CdC4N2H14Cl4 (P21/c): calculated and measured properties

Volume: calculated: r2SCAN+rVV10 10.48 Å³/atom; r2SCAN+D4 10.81 Å³/atom | lab: 11.84 Å³/atom (293 K, diffraction); 10.86 Å³/atom (293 K, diffraction)